GGA-PBE gives the (010) surface of Ba2LaNbO6 [C2/m] (9.2 Å film) a surface energy of 1.03 J/m².
rev-vdW-DF2 gives I replacing Te (I_{Te}) (next to 2 Hf and 1 Ta) in HfTaTe4 [P2/m, no. 10] (substitution level 1/16) a density of states within about 0.4 eV of the Fermi level of 0.454 states/eV per atom.
DFT-LDA predicts that a neutral O monovacancy (V_{O}) (4-fold site) in ordered Sn0.5Si0.5O2 [Cmmm, no. 65] (24-atom cell, chemical potentials of the pure elements) (remark: doubtful: it includes the strain energy of another functional's geometry) has a formation energy of 4.25 eV.
GGA-PBE gives NaBiZrTiO6 [Cm, no. 8] (remark: doubtful) a hole mass (harmonic mean over directions) of 1.685 m_e.
r²SCAN gives the (101) surface of tetragonal YBa2Cu3O6 [P4/mmm] (7.4 Å film) a work function of 4.15 eV.
revPBE gives Mn replacing Cu (Mn_{Cu}) in roquesite (CuInS2) (substitution level 1/8) (remark: doubtful: it includes the strain energy of another functional's geometry) a substitution energy of 0.02 eV.
DFT-LDA gives the (11-20) surface plane of InGaSbAs [P3m1, no. 156] (8.6-Å-thick slab) an ionization potential of 4.98 eV.
MACE-MPA-0 (machine-learned potential) gives Fe5Co2MnPtNi [Pm, no. 6] a bulk modulus of 167 GPa.
GGA-PBEsol predicts that the (010) surface plane of Ge2SiN4 [P2_1/m, no. 11] (4.5-Å-thick slab) has an ionization potential of 6.05 eV.
GGA-PBEsol predicts that 4H-Cu has a lattice constant a of 2.517 Å and a lattice constant c of 8.278 Å.
Experimentally, NaInTe2 (I4/mcm) has a volume of 31.53 Å³/atom (diffraction). GGA-PBEsol predicts that NaInTe2 [I4/mcm] has a volume of 30.1 Å³ per atom.
AM05 predicts that the (11-20) surface plane of CoRhAl [P3m1, no. 156] (4.0-Å-thick slab) has a work function of 3.98 eV.
GGA-PBEsol gives the (11-20) surface plane of MnZnSe2 [P3m1, no. 156] (4.0-Å-thick slab) an electron affinity of 4.29 eV.
BLYP predicts that the (11-20) surface plane of ScInO3 [R3c, no. 161] (5.4-Å-thick slab) has an electron affinity of 4.10 eV.
When CdSe (P63mc) is measured, the volume is 28.05 Å³/atom (diffraction). PBE+D4 gives sphalerite-type CdSe a volume of 28.9 Å³ per atom.
PBE+rVV10L gives ordered TaBr2.5Cl1.5 [Cm, no. 8] a calculated widest gap near the Fermi level of 0.900 eV and a calculated gap between filled and empty levels of 0.900 eV.
GGA-PBE gives CuNi3 [Pm-3m] a density of 8.944 g/cm³, a mean distance to the nearest neighbour of 2.506 Å, a lattice constant a of 3.543 Å, a mean distance from Ni to its 12 nearest neighbours of 2.506 Å and a mean distance from Cu to its 12 nearest neighbours of 2.506 Å.
r²SCAN predicts that the (11-20) surface plane of PbSb2O6-type SrSb2O6 (10.7-Å-thick slab) (remark: doubtful: it includes the strain energy of another functional's geometry) has a surface energy of 1.35 J/m².
PET-OMat-S (machine-learned potential) predicts that FeTeSe [Pmn21] has a shear modulus (Hill average) of 74.39 GPa and a Young's modulus (Hill average) of 183.3 GPa.
PBE+D3(BJ) predicts that MgSiO3 [C2/m] has a mean electron effective mass of 0.43 electron masses.
GGA-PBEsol predicts that a neutral Ti monovacancy (V_{Ti}) in Ti3Sn [Pm-3m, no. 221] (periodic cell with 32 atoms) has a density of states within about 0.4 eV of the Fermi level of 1.456 states/eV per atom.
GGA-PBEsol gives Al4PN2As [Amm2, no. 38] a formation energy of -0.68 eV per atom.
r2SCAN+SOC gives Au2InSb [P2_1/m, no. 11] (remark: doubtful) a density of states within about 0.2 eV of the Fermi level of 0.375 states/eV per atom.
PBE+D3(BJ) gives the neutral Pt self-interstitial (Pt_{i}) in SnPt2S6 [P-3m1, no. 164] (periodic cell with 36 atoms) a largest shift of a host atom of 0.486 Å.
GGA-PBE predicts that a (110)-oriented film of ScSe (thickness ≈ 12 Å, P substituted for the outermost Se) has a calculated band gap of 0.00 eV.
r²SCAN gives CdAs2 [I4_122, no. 98] an elastic constant C44 of 33.00 GPa and a Poisson's ratio (Hill average) of 0.288.
Experimentally, SiO2 (quartz, P3121) has a mean surface energy of 0.78 J/m² (powder). GGA-PBEsol predicts that the (0001) surface plane of α-quartz SiO2 [P3_221, no. 154] (5.5-Å-thick slab) (remark: doubtful: it includes the strain energy of another functional's geometry) has a surface energy of 2.34 J/m².
PBE+D3(BJ) gives Br substituting for S in Sb2STe2 [R3m] (1 in 7) a substitution energy of -0.06 eV.
SevenNet-0 (machine-learned potential) gives a neutral O monovacancy (V_{O}) (site 2 of 4) in ordered Hf0.75Zr0.25O2 [P-4m2, no. 115] (48-atom cell, chemical potentials of the pure elements) a formation energy of 5.96 eV.
DFT-LDA gives a two-dimensional (2D) nanosheet of Sc2Te3 [R-3m, no. 166] (3 ML) an ionization potential of 5.38 eV.
SevenNet-0 (machine-learned potential) predicts that the (010) surface plane of W2MoGeSi5 [Cm, no. 8] (4.5-Å-thick slab) has a surface energy of 1.21 J/m².
PBEsol+D3 gives a two-dimensional (2D) nanosheet of BiSbTe3 [C2/m, no. 12] (2 ML) a calculated smallest direct gap of 0.510 eV.